Crystal	Space group	Case	experiment	Theory	Average volume per atom [A^3/atom]
CaZn₃S₂Se₂	Amm2	-	-	PET-OMat-S (machine-learned potential)	23.4
HfZrMo₂	Fm-3m	-	-	LDA	17.4
BeZn4S4Te	R3m	-	-	r2SCAN+D4	20.0
SrMgS2O8	R-3	-	-	r2SCAN+D3(BJ)	11.5
Ga₃PSb₂	I-4m2	at 1.5 GPa	-	PET-OMat-S (machine-learned potential)	26.0
CuAgB₂S₄	I-4	-1.2% biaxial strain in the (100) plane	-	r2SCANh	15.0
VNb₄N₅	P-6m2	-	-	PBEsol	10.2
CuPbAsO₄	P-1	+1.5% biaxial strain in the (001) plane	-	PET-OMat-S (machine-learned potential)	16.6
La₂PtTe	R-3m	-	-	r2SCAN	31.3
ScO₂	C2/m	-	-	r2SCAN	10.5
Ta2WAl	Fm-3m	-	-	HSE06	16.8
Hf₂ZrGa₃	Cmmm	+2.25% biaxial strain in the (001) plane	-	r2SCAN+SOC	18.7
CaGa₂B₂O₇	R32	-	-	r2SCAN	13.7
AuCuHgSnS₄	I-4	-	-	PBEsol	22.2
ZrTiPt2Si2	P-4m2	-1.5% biaxial strain in the (001) plane	-	PET-OMAD-S (machine-learned potential)	17.4
Mo₅Ru₃	Cmmm	-	-	optB88-vdW	15.3
r-BN	R3m	+2% uniaxial strain along [11-20]	unstrained BN (F-43m): volume 5.91 Å³/atom (diffraction)	GFN1-xTB (tight binding)	9.4
ScSb	P63/mmc	at 2 GPa	ScSb (Fm-3m) at ambient pressure: volume 25.14 Å³/atom (diffraction)	LDA	23.8
Y₂B₂O₄SeS	Cm	-	-	SevenNet-0 (machine-learned potential)	19.5
YPdAs	F-43m	-	-	r2SCANh	21.2
Ca₂Fe₂OS₂F₂	I4/mmm	-	-	r2SCAN	14.8
Sr₄PbS₅	I4/m	-	-	MACE-MPA-0 (machine-learned potential)	27.6
Ca₂PdPtN₂	Pmmm	-	-	PBEsol	16.4
In₂Ga₃Ge	Pm	-	-	HSE06	21.4